Formula; Symmetry; Functional; Volume [Å³ per atom]; experimental value
LaPS4; Pnnm; r2SCAN+rVV10; 24; -
HgSbF3; R3m; optB86b-vdW; 21; -
Cs2SrHgBr6; I4/m; r2SCAN+rVV10; 37; -
Na2O2; P-62m; HSE06; 12; volume = 12.40 Å³/atom (diffraction)